Simulation summary

[HSE12] Ge4Si3C (space group Pm), -1.2% equibiaxial strain in (100): volume = 18 Å³/atom
[HSEsol] Pb4CGe3 (space group P-4m2), -3% equibiaxial strain in (001): volume = 26 Å³/atom
[WC] AlHgPSe (space group R3m): volume = 24 Å³/atom
[PBEsol] Ga2BAs3 (space group Imm2): volume = 19 Å³/atom
[LDA] halite (table salt): volume = 21 Å³/atom; vs measured: volume = 22.19 Å³/atom (diffraction)
[optB86b-vdW] NiPtW2 (space group Pmm2): volume = 14 Å³/atom
[r2SCAN+rVV10] ordered Mg1.5Zn0.5CuO3 (space group Pm): volume = 12 Å³/atom
[EAM (force field)] Al2Ag2Mg (space group C2/m) (remark: doubtful: it relaxed to a cell whose proportions differ from the given one's by over 8%): volume = 18 Å³/atom
[HSE06] GaLiSeS (space group I2_12_12_1), -0.75% equibiaxial strain in (001): volume = 21 Å³/atom
[LDA] Pb2GeSn (space group Pmm2), at 4.5 GPa: volume = 29 Å³/atom
[r²SCAN] In2RhIr (space group P4/mmm): volume = 17 Å³/atom
[PET-OMat-S (machine-learned potential)] Cu2NiLa (space group R3m): volume = 18 Å³/atom
[r²SCAN] BaEu4Na (space group P4/mmm): volume = 46 Å³/atom
[PBEsol] AlGa2BSb4 (space group P3m1), +2% equibiaxial strain in (0001): volume = 27 Å³/atom
[HSE06] CsGaF4 (space group P4/mmm): volume = 17 Å³/atom
[PBEsol] ordered InAs0.5Sb0.5 (space group P4/nmm): volume = 25 Å³/atom
[PBEsol] ZnNi2La2 (space group Immm): volume = 20 Å³/atom
[MACE-MPA-0 (machine-learned potential)] K6O2S (space group P-31m): volume = 31 Å³/atom
[BEEF-vdW] AlGa2PAs2 (space group I-4m2), +0.8% equibiaxial strain in (001): volume = 23 Å³/atom
[BEEF-vdW] Cu3Pt (space group Pm-3m): volume = 13 Å³/atom
[PET-MAD-S 1.6 (machine-learned potential)] In4Cu2Ni (space group R-3m), +1% equibiaxial strain in (0001): volume = 19 Å³/atom
[SOGGA] TiBaN2 (space group I-42d): volume = 16 Å³/atom
[PBEsol] SnAu (space group Cmcm): volume = 21 Å³/atom; vs measured: SnAu (P63/mmc): volume = 22.35 Å³/atom (diffraction)
[MS-PBEl] TlYSSe (space group P-6m2): volume = 28 Å³/atom